We ran r²SCAN on Mn3AlC [Pm-3m] (remark: doubtful) and found that its cell volume per atom is 12.4 A^3/atom.

We ran DFT-LDA on Ag$_{3}$Cr$_{3}$SeS$_{2}$Te$_{3}$ [Cm] and found that its cell volume per atom is 20.4 A^3/atom.

When Y$_{3}$ScCu$_{4}$ [Im-3m] is calculated with DFT-LDA, the cell volume per atom is 18.2 A^3/atom.

When CsBaI$_{3}$ [Pnma] is calculated with PET-OMat-S (machine-learned potential), the cell volume per atom is 52.7 A^3/atom.

When MoCrSi$_{2}$ [P2$_{1}$] is calculated with r²SCAN, the cell volume per atom is 13.2 A^3/atom.

We ran PET-OMat-S (machine-learned potential) on ThCr2Si2-type YIr$_{2}$Si$_{2}$ and found that its cell volume per atom is 16.6 A^3/atom. Experiment gives YIr2Si2 (P4/nmm) a volume of 16.12 Å³/atom (293 K, diffraction).

We ran GGA-PBE on Mn$_{3}$Cu$_{3}$Sn$_{2}$ [Amm2] and found that its cell volume per atom is 14.8 A^3/atom.

When Pd [Fm-3m] is calculated with r²SCAN, the cell volume per atom is 14.9 A^3/atom. In experiments on it, the volume is 14.71 Å³/atom (diffraction).